{"compound": "InN", "space_group": "P-6m2", "method": "GFN1-xTB (tight binding)", "volume [Å³/atom]": 15.3, "experiment": "InN (P63mc): volume 15.39 Å³/atom (diffraction)"}
{"compound": "V2WTiO8", "space_group": "Pm", "method": "DFT (PBE)", "volume [Å³/atom]": 10.7}
{"compound": "In8GeSiO16", "space_group": "P-1", "system": "4 GPa", "method": "DFT (PBEsol)", "volume [Å³/atom]": 12.5}
{"compound": "cubic perovskite BaSnO3", "method": "DFT (PBEsol)", "volume [Å³/atom]": 14.1, "experiment": "volume 13.87 Å³/atom (diffraction)"}
{"compound": "AuBO2", "space_group": "P3m1", "method": "SevenNet-0 (machine-learned potential)", "volume [Å³/atom]": 10.3}
{"compound": "ordered W0.25Mo0.75S2", "space_group": "Pmm2", "system": "3 GPa", "method": "PBE+D3(BJ)", "volume [Å³/atom]": 16.5}
{"compound": "Cd3SSe2", "space_group": "I-4m2", "method": "DFT (PBE)", "volume [Å³/atom]": 28.7}
{"compound": "SiO2", "space_group": "P6_222", "system": "ε_[1-100] = +1.5%, uniaxial", "method": "DFT (PBEsol)", "volume [Å³/atom]": 14.1, "experiment": "unstrained SiO2 (P6222): volume 13.23 Å³/atom (diffraction)"}
{"compound": "Ba4MgZnAs4", "space_group": "I222", "system": "-0.75% biaxial strain parallel to (001)", "method": "PET-OMat-S (machine-learned potential)", "volume [Å³/atom]": 31.8}
{"compound": "Ga5AlAs6", "space_group": "Cm", "system": "ε_[001] = +0.8%, uniaxial", "method": "SevenNet-0 (machine-learned potential)", "volume [Å³/atom]": 23.8}
{"compound": "ScGaAl2N4", "space_group": "P-42m", "system": "at 15 GPa", "method": "DFT-LDA", "volume [Å³/atom]": 10.6}
{"compound": "MgCoNi2C", "space_group": "P4/mmm", "method": "r2SCAN meta-GGA", "volume [Å³/atom]": 10.7}
{"compound": "GaAl2BN4", "space_group": "Amm2", "method": "MACE-MPA-0+D3(BJ) (machine-learned potential)", "volume [Å³/atom]": 12.8}
{"compound": "BaS2", "space_group": "C2/c", "system": "+2% biaxial strain in the (001) plane", "method": "DFT (PBEsol)", "volume [Å³/atom]": 28.8, "experiment": "unstrained BaS2 (C2/c): volume 29.04 Å³/atom (diffraction)"}
{"compound": "PtSnS", "space_group": "P2_13", "method": "CHGNet 0.3.0 (machine-learned potential)", "volume [Å³/atom]": 20.2}
{"compound": "Ti3Co3Ge2Si", "space_group": "P-62m", "method": "DFT (PBE)", "volume [Å³/atom]": 13.5}
{"compound": "ZnI2O6", "space_group": "P2_1", "system": "+0.75% biaxial strain parallel to (001)", "method": "AM05", "remark": "doubtful: it relaxed to a cell whose proportions differ from the given one's by over 8%", "volume [Å³/atom]": 13.9}
{"compound": "Hg6S5Se", "space_group": "P3m1", "method": "Stillinger-Weber (force field)", "volume [Å³/atom]": 25.6}
{"compound": "CdSeO4", "space_group": "F-43m", "system": "1.5 GPa", "method": "SevenNet-l3i5 (machine-learned potential)", "volume [Å³/atom]": 27.7}
{"compound": "Hf2TiN3", "space_group": "Immm", "system": "+1.5% biaxial strain parallel to (010)", "method": "PET-MAD-S 1.6 (machine-learned potential)", "volume [Å³/atom]": 11.3}
{"compound": "Cs2AgSbI6", "space_group": "P4/mmm", "system": "+3.6% biaxial strain in the (100) plane", "method": "DFT (PBEsol)", "volume [Å³/atom]": 44.3}
{"compound": "zinc-blende ZnTe", "method": "DFT (PBEsol)", "volume [Å³/atom]": 28.0, "experiment": "volume 28.22 Å³/atom (diffraction)"}
{"compound": "TiNiSi4", "space_group": "F222", "method": "PET-OMat-S (machine-learned potential)", "volume [Å³/atom]": 13.3}
{"compound": "AlB2-type MgB2", "space_group": "P6/mmm", "system": "+1.5% uniaxial strain along [1-100]", "method": "PET-OMAD-S (machine-learned potential)", "volume [Å³/atom]": 9.6, "experiment": "unstrained MgB2 (P6/mmm): volume 9.68 Å³/atom (diffraction)"}
{"compound": "CuBiH4", "space_group": "Cmmm", "method": "SevenNet-l3i5 (machine-learned potential)", "remark": "doubtful: it relaxed to a cell whose proportions differ from the given one's by over 8%", "volume [Å³/atom]": 10.6}
{"compound": "Co6HfZr2Si6", "space_group": "C2/m", "system": "+3% biaxial strain parallel to (100)", "method": "DFT (PBE)", "volume [Å³/atom]": 13.9}
{"compound": "CsLiZnF4", "space_group": "P4/mmm", "method": "MACE-MPA-0 (machine-learned potential)", "volume [Å³/atom]": 17.1}
{"compound": "InGaAlN3", "space_group": "Cc", "method": "PET-OMAD-S (machine-learned potential)", "volume [Å³/atom]": 12.3}
{"compound": "α-Fe2O3", "space_group": "R-3c", "system": "+3% biaxial strain parallel to (0001)", "method": "DFT (PBE)", "volume [Å³/atom]": 10.5, "experiment": "unstrained Fe2O3 (R-3c): volume 10.06 Å³/atom (diffraction)"}
{"compound": "NbMoN2", "space_group": "P-6m2", "method": "MACE-MPA-0 (machine-learned potential)", "volume [Å³/atom]": 10.4}
{"compound": "GaAlN2", "space_group": "P3m1", "system": "P3m1 order with 33% unlike pairs", "method": "PBE+D3", "volume [Å³/atom]": 11.3}
{"compound": "Sr4ZrO6", "space_group": "R-3c", "method": "SevenNet-l3i5 (machine-learned potential)", "volume [Å³/atom]": 16.3}